{"formula": "GaBNSb", "sg": "R3m, rhombohedral", "xc": "rev-vdW-DF2", "near-Fermi-level density of states (DOS, window half-width ≈ 0.2 eV) [states/eV per atom]": 0.141}
{"formula": "CdZn2S3", "sg": "Imm2, orthorhombic", "case": "+1% biaxial strain in the (100) plane, other dimensions held", "xc": "PBEsol", "strain energy [meV atom⁻¹]": 2.477, "average of the two in-plane principal stresses (tension taken as positive) [GPa]": 1.673}
{"formula": "Ge2Sn3SiN8", "sg": "Pm, monoclinic", "xc": "r2SCAN", "remark": "doubtful", "harmonic mean of the directional hole effective masses [m0]": 2.018}
{"formula": "W3MoO12", "sg": "P4mm, tetragonal", "case": "+1.5% biaxial strain in the (001) plane, other dimensions held", "xc": "PBEsol", "remark": "doubtful", "strain energy [meV atom⁻¹]": 9.620}
{"formula": "Cs2FeGaS4", "sg": "C2, monoclinic", "xc": "LDA", "highest spin magnetic moment among all atomic sites [μ_B]": 3.299}
{"formula": "FeIr3Sn4", "sg": "R3, rhombohedral", "xc": "PBEsol", "remark": "not the ground state", "unit cell dimension a [Å]": 7.268, "c-axis length [Å]": 8.870, "density [g/cm³]": 13.59, "mean distance to the closest neighbouring atom [Å]": 2.672, "minimum first-shell coordination distance d_min of Ir [Å]": 2.670, "longest Ir–X distance (X = first-shell neighbor) [Å]": 3.177}
{"formula": "LaB6", "sg": "Pm-3m", "case": "-0.75% uniaxial strain along [001]", "xc": "SCAN", "near-Fermi-level density of states (DOS, window half-width ≈ 0.2 eV) [states/eV per atom]": 0.123, "strain energy [meV atom⁻¹]": 0.944, "axial stress under uniaxial loading (tensile positive) [GPa]": -3.799}
{"formula": "KGdSeTe", "sg": "R3m, rhombohedral", "case": "+1.5% biaxial strain in the (0001) plane", "xc": "PBE", "highest spin magnetic moment among all atomic sites [μ_B]": 6.761, "strain energy [meV atom⁻¹]": 2.751, "average of the two in-plane principal stresses (tension taken as positive) [GPa]": 0.922}
{"formula": "HfCrC", "sg": "Pnma, orthorhombic", "xc": "PBEsol", "formation energy [eV/atom]": -0.33}
{"formula": "W2MoO9", "sg": "Cmmm, orthorhombic", "case": "+2.4% biaxial strain in the (001) plane", "xc": "SevenNet-l3i5 (machine-learned potential)", "volume per atom [Å^3/atom]": 16.4}
{"formula": "HfZrNb2O8", "sg": "Amm2, orthorhombic", "case": "-2% biaxial strain in the (001) plane", "xc": "r2SCAN", "volume per atom [Å^3/atom]": 10.5}
{"formula": "LaAgSeTe", "sg": "R3m, rhombohedral", "case": "at 2 GPa", "xc": "PBE+D3(BJ)", "remark": "doubtful: the cells may differ in a second way, such as a distortion that only some of them made, so their differences needn't come from the stated change", "density [g/cm³]": 7.022, "mean distance to the closest neighbouring atom [Å]": 2.812, "minimum first-shell coordination distance d_min of Ag [Å]": 2.753, "longest Ag–X distance (X = first-shell neighbor) [Å]": 2.753, "volume change [%]": -2.527}
{"formula": "InAl3NAs3", "sg": "Cm", "case": "+1% biaxial strain in the (001) plane", "xc": "PBEsol", "unit cell dimension a [Å]": 7.856, "unit cell dimension b [Å]": 7.797, "c-axis length [Å]": 6.533, "density [g/cm³]": 4.454, "mean distance to the closest neighbouring atom [Å]": 2.170, "minimum first-shell coordination distance d_min of As [Å]": 2.438}
{"formula": "KLaZr2O6", "sg": "Amm2, orthorhombic", "xc": "MACE-MPA-0 (machine-learned potential)", "lowest optical-branch frequency at the BZ center (negative for an imaginary mode) [1/cm]": -34.89}
{"formula": "GeSi3", "sg": "R3m, rhombohedral", "case": "-2% biaxial strain in the (0001) plane", "xc": "PBEsol", "remark": "doubtful", "strain energy [meV atom⁻¹]": 11.12}
{"formula": "NbWTe4", "sg": "P-6m2", "xc": "r²SCAN+rVV10", "remark": "doubtful: it includes the strain energy of another functional's geometry", "formation energy [eV/atom]": -0.27}
{"formula": "wurtzite CdS", "sg": "P63mc", "xc": "HSE06", "computed energy gap [eV]": 2.14, "experimental value": "band gap = 2.42 eV (hexagonal)"}
{"formula": "MnCo3", "sg": "Pm-3m", "xc": "LDA", "near-Fermi-level density of states (DOS, window half-width ≈ 0.2 eV) [states/eV per atom]": 1.324, "Fermi-surface average of vF [10⁵ m/s]": 2.905, "spin polarisation near the Fermi level [%]": 35.48, "highest spin magnetic moment among all atomic sites [μ_B]": 1.689, "experimental value": "Co0.75Mn0.25 (alloy, Fm-3m): ordered moment = 0.6 μB (for Co, average moment)"}
{"formula": "Zn2Cl3Br", "sg": "P3m1", "xc": "PBE+D3(BJ)", "C13 [GPa]": 7.77, "C33 [GPa]": 23.14, "C44 [GPa]": 4.99}
{"formula": "GeSi3O8", "sg": "Cmmm, orthorhombic", "case": "+1% biaxial strain in the (001) plane, other dimensions held", "xc": "PBEsol", "mean distance to the closest neighbouring atom [Å]": 1.787, "minimum first-shell coordination distance d_min of Ge [Å]": 1.864, "longest Ge–X distance (X = first-shell neighbor) [Å]": 1.920}
{"formula": "CuGaAsBr", "sg": "I212121, orthorhombic", "case": "on the lattice of CuGaAsCl", "xc": "LDA", "computed Eg^dir [eV]": 0.542}
{"formula": "Pb6HgZnTe8", "sg": "P2/m, monoclinic", "xc": "PBE", "average Te-site bond length (first coordination sphere) [Å]": 3.203}
{"formula": "V3Co", "sg": "Pm-3n, cubic", "case": "-0.8% biaxial strain in the (001) plane", "xc": "SevenNet-0 (machine-learned potential)", "strain energy [meV atom⁻¹]": 0.907, "average of the two in-plane principal stresses (tension taken as positive) [GPa]": -1.483}
{"formula": "BaSrNiO3", "sg": "Imm2", "case": "at 3 GPa", "xc": "PBEsol", "computed energy gap [eV]": 0.00}
{"formula": "CrMo2N3", "sg": "P-3m1", "xc": "MACE-MPA-0 (machine-learned potential)", "volume per atom [Å^3/atom]": 9.5}
{"formula": "VWN2", "sg": "Imm2, orthorhombic", "case": "-2% biaxial strain in the (010) plane", "xc": "rev-vdW-DF2", "near-Fermi-level density of states (DOS, window half-width ≈ 0.2 eV) [states/eV per atom]": 0.468, "Fermi-surface average of vF [10⁵ m/s]": 4.423}
{"formula": "CdSiNSb", "sg": "P3m1, trigonal", "xc": "PW91", "lowest optical-branch frequency at the BZ center (negative for an imaginary mode) [1/cm]": 66.25}
{"formula": "Ni2Te3O8", "sg": "C2/c, monoclinic", "xc": "PBE+U", "unit cell dimension a [Å]": 12.59, "unit cell dimension b [Å]": 5.295, "c-axis length [Å]": 11.62, "β (conventional cell) [°]": 98.50, "experimental value": "a = 12.407, b = 5.207, c = 11.509 Å (single crystal, single-crystal X-ray diffraction, on the paper's own axes)"}
{"formula": "NbV2In", "sg": "Ama2, orthorhombic", "case": "+1.5% biaxial strain in the (001) plane", "xc": "PBE", "unit cell dimension a [Å]": 5.148, "unit cell dimension b [Å]": 6.965, "c-axis length [Å]": 7.543, "density [g/cm³]": 7.603, "mean distance to the closest neighbouring atom [Å]": 2.621, "minimum first-shell coordination distance d_min of Nb [Å]": 2.562}
{"formula": "ScGaSb2", "sg": "P3m1", "xc": "PBEsol", "harmonic mean of the directional hole effective masses [m0]": 0.224, "C11 [GPa]": 59.56, "C12 [GPa]": 29.91, "C13 [GPa]": 37.04, "C33 [GPa]": 85.16}
{"formula": "CdZnS2", "sg": "P3m1, trigonal", "xc": "PBE", "lowest optical-branch frequency at the BZ center (negative for an imaginary mode) [1/cm]": 53.12}
{"formula": "HfZrS4", "case": "sheet", "xc": "HSE06@PBE", "conduction band minimum below the vacuum level [eV]": 4.82}